First-principles data

sodium thulium fluoride NaTmF₄ (space group #143); DFT-r2SCAN; cell volume per atom 11.5 Å^3/atom
rubidium barium oxide RbBa₃O₂ (space group #59); DFT-r2SCAN; cell volume per atom 49.8 Å^3/atom
copper zinc sulfide Cu₃ZnS₄ (space group #215); DFT-r2SCAN; cell volume per atom 17.8 Å^3/atom
GeTe (space group #186); r2SCAN+rVV10; cell volume per atom 37.4 Å^3/atom [experiment: GeTe (Fm-3m): volume = 27.16 Å³/atom (diffraction)]
AlAsSeZn (space group #25); r2SCAN+rVV10; cell volume per atom 22.6 Å^3/atom
CCaLu₃O₃ (space group #160); DFT-r2SCAN; cell volume per atom 13.7 Å^3/atom
ramsdellite O₂Ti; B3LYP; cell volume per atom 11.7 Å^3/atom [experiment: volume = 11.43 Å³/atom (diffraction)]
Re₄Os₂Ir intermetallic (space group #63); DFT-r2SCAN; cell volume per atom 14.4 Å^3/atom
palladium tin oxide PdSn₂O₆ (space group #136); DFT-r2SCAN; cell volume per atom 11.6 Å^3/atom
barium tin germanide BaSnGe (space group #62); DFT-r2SCAN; cell volume per atom 33.8 Å^3/atom
Ba6NiHf5O18 (space group R-3m); r2SCAN+rVV10; cell volume per atom 14.6 Å^3/atom
BaLa2CoS5 (space group I4/mcm); DFT-r2SCAN; cell volume per atom 24.1 Å^3/atom [experiment: volume = 23.61 Å³/atom (diffraction)]